Se4SnTl4 (space group P2_1/c) | r²SCAN+rVV10 | B_0: 25 GPa
Mo4Ti (space group I4/m) | r2SCAN meta-GGA | B_0: 236 GPa
Cl2Fe2MgMo2O8 (space group C2/m) | r2SCAN meta-GGA | B_0: 59 GPa
As2Te4Zr5 (space group R-3m) | r2SCAN meta-GGA | B_0: 45 GPa
BaNi8P4 (space group I4/m) | r2SCAN meta-GGA | B_0: 154 GPa
SrCu2O3 (space group Cmmm) | r2SCAN meta-GGA | B_0: 108 GPa
Sb4Se3Te3 (space group P2_1/m) | r²SCAN+rVV10 | B_0: 25 GPa
CuInMg2Se4 (space group I-42m) | r²SCAN+rVV10 | B_0: 57 GPa
Ga5Ir2Sc5 (space group Immm) | r2SCAN meta-GGA | B_0: 111 GPa
TiMoB2 (space group Amm2) | r2SCAN meta-GGA | B_0: 276 GPa
Ga5Sb3SnTe (space group P1) | r²SCAN+rVV10 | B_0: 52 GPa
indium(II) selenide (space group P6_3mc) | r²SCAN+rVV10 | B_0: 28 GPa; vs experiment: InSe (3-layer polytype, R3m): bulk modulus = 24 GPa (single crystal, single-crystal X-ray diffraction under pressure)